Simulation summary

LaScO<sub>3</sub> (lanthanum scandate) (space group R-3c, #167), at a pressure of 2 GPa by SCAN -> cell volume per atom 13 Å^3/atom; vs experiment: LaScO3 (Pnma) at ambient pressure: volume 13.31 Å³/atom (diffraction)
NaHHf<sub>2</sub>O<sub>5</sub> (space group Cm, #8) by SCAN -> directionally averaged hole effective mass (harmonic mean) 1.673 m_e